HSE06+D3(BJ) predicts that Li₄SiO₄ (P1̄) has a calculated widest gap near the Fermi level of 6.523 eV and a calculated gap between filled and empty levels of 6.523 eV.

HSE06@PBE gives scheelite-type CaMoO₄ (I4₁/a) a calculated widest gap near the Fermi level of 5.197 eV and a calculated gap between filled and empty levels of 5.197 eV. When it is measured, the band gap is 4.5 eV (tetragonal scheelite, single crystal, optical absorption).

PBE0 predicts that a neutral Cu interstitial defect (Cuᵢ) in ordered Hf₀.₅Ti₀.₅O₂ (Pmc2₁) (24-atom cell) (remark: doubtful: the run may have ended in a false, metastable or unconverged electronic or spin state) has a calculated widest gap near the Fermi level of 2.492 eV, a calculated gap between filled and empty levels of 0.000 eV, a net spin moment of the cell of 0.001 μB and a largest spin moment on one atom of 0.005 μB. Experimentally, Hf0.5Ti0.5O2 (orthorhombic, Pbcn) has an optical gap of 3.42 eV (film, annealed, indirect allowed transition, XPS Hf:Ti 0.38:0.62, optical absorption).

PBEsol+D3(BJ) gives a neutral native O interstitial (Oᵢ) in ordered Sn₀.₅Ge₀.₅O₂ (Cmmm) (24-atom cell) a calculated widest gap near the Fermi level of 0.921 eV and a calculated gap between filled and empty levels of 0.921 eV.

HSE gives a neutral Se vacancy in Sn2S3Se (P3m1) (under +1% of biaxial strain in the (0001) plane, 24-atom cell) a calculated widest gap near the Fermi level of 0.699 eV and a calculated gap between filled and empty levels of 0.699 eV.

RPBE predicts that Ga substituting for Zn (site 2 of 4) in Zn3S2Se (R3) (1 in 12) has a calculated widest gap near the Fermi level of 1.432 eV and a calculated gap between filled and empty levels of 0.000 eV.

PBE+D4 predicts that a neutral Cl vacancy defect (VCl) in a sheet of CdCl₂ (under +0.8% of biaxial strain in its plane, 36-atom cell) has a calculated widest gap near the Fermi level of 2.766 eV and a calculated gap between filled and empty levels of 0.394 eV.

vdW-DF-cx predicts that MgCd₂Zn₃O₆ (C222) has a calculated widest gap near the Fermi level of 0.525 eV and a calculated gap between filled and empty levels of 0.525 eV.

revPBE+D3(BJ) gives InAl3N4 (P3m1) a calculated widest gap near the Fermi level of 1.467 eV and a calculated gap between filled and empty levels of 1.467 eV.

MS2 gives ordered Ge₀.₀₆₂₅Si₀.₉₃₇₅ (Cm) a calculated widest gap near the Fermi level of 0.634 eV and a calculated gap between filled and empty levels of 0.634 eV.

GGA-PBE predicts that Mg substituting for Y in YBiAl2O6 (R32) (1 in 4) has a calculated widest gap near the Fermi level of 2.587 eV and a calculated gap between filled and empty levels of 0.000 eV.

r²SCAN predicts that a neutral Mg vacancy defect (VMg) in ordered Mg₀.₅Zn₀.₅O (Pmc2₁) (32-atom cell) has a calculated widest gap near the Fermi level of 2.533 eV and a calculated gap between filled and empty levels of 0.017 eV. In experiments on Mg0.5Zn0.5O (alloy), the band gap is 4.5 eV (film, metastable solid solution).

GGA-PBEsol predicts that a neutral Cu interstitial defect (Cuᵢ) in NaYS₂ (R3̄m) (28-atom cell) has a calculated widest gap near the Fermi level of 1.802 eV and a calculated gap between filled and empty levels of 0.000 eV. Experiment gives NaYS2 (R-3m) a band gap of 4.01 eV (doped, band edge in photoluminescence excitation).

RPBE gives As substituting for Ge (site 3 of 5) in SiGe (Cm) (20% As) a calculated widest gap near the Fermi level of 0.259 eV and a calculated gap between filled and empty levels of 0.000 eV. Experimentally, Si0.5Ge0.5 (alloy, amorphous) has an optical gap of 1.45 eV (film, hydrogenated a-Si,Ge:H, about 50 at.% Ge, glow discharge, Tauc plot).

GGA-PBEsol gives a neutral As vacancy defect (VAs) (next to 3 Al and 1 Ga) in GaAl₂As₃ (P3m1) (under +1% of biaxial strain in the (0001) plane ({111} on the underlying cubic axes), 54-atom cell) (remark: doubtful) a calculated widest gap near the Fermi level of 0.648 eV.

HSE06@PBE predicts that a S dopant on a Te site (STe) (3-fold site) in SnGe₂SeTe₂ (P3m1) (1 in 8) has a calculated widest gap near the Fermi level of 0.556 eV and a calculated gap between filled and empty levels of 0.556 eV.